First-principles data

With rVV10, we obtain for rock-salt SnTe in Fm-3m (-2.4% uniaxial strain along [001], other dimensions held) a computed band gap of 0.00 eV. Experimentally, unstrained SnTe (NaCl type, Fm-3m) has a band gap of 0.3 eV.

Calculations on AlB3N3P in Amm2 with RPA@r²SCAN yield an energy of formation of -0.36 eV/atom.

Calculations on Cu2CdSnS4 in P1 with WC yield a density of states within about 0.4 eV of the Fermi level of 0.290 states/eV per atom.

Calculations on silver copper sulfide (AgCuS) in Cmcm with r2SCAN meta-GGA yield a lattice constant a of 3.935 Å, a lattice constant b of 6.767 Å, a lattice constant c of 8.263 Å, a density of 6.143 g/cm³ and a mean distance to the nearest neighbour of 2.317 Å. When it is measured, a = 4.06, b = 6.66, c = 7.99 Å (diffraction, on the paper's own axes) and the density is 6.33 g/cm³ (stromeyerite, calculated from X-ray cell).

With WC, we obtain for Zn$_{5}$CuSiO$_{8}$ in Immm (remark: doubtful: it includes the strain energy of another functional's geometry) an energy of formation of -1.50 eV/atom.

With PET-OMat-S (machine-learned potential), we obtain for MnCo$_{5}$Ga$_{6}$ intermetallic in Cmmm an energy of formation of -0.22 eV/atom.

Calculations on ordered Hf$_{0.5}$Ti$_{0.5}$SSe in Cm with SCAN+rVV10 (remark: doubtful: the gap is so narrow that the bands may be inverted) yield a hole mass (harmonic mean over directions) of 0.251 m_e.

With DD-r²SCANH, we obtain for CH$_{6}$N$_{4}$O$_{4}$ in P2$_{1}$/c (at 8 GPa) (remark: doubtful: the step to a band edge, which was taken from another method's bands, may not hold here) a computed smallest direct gap of 4.683 eV.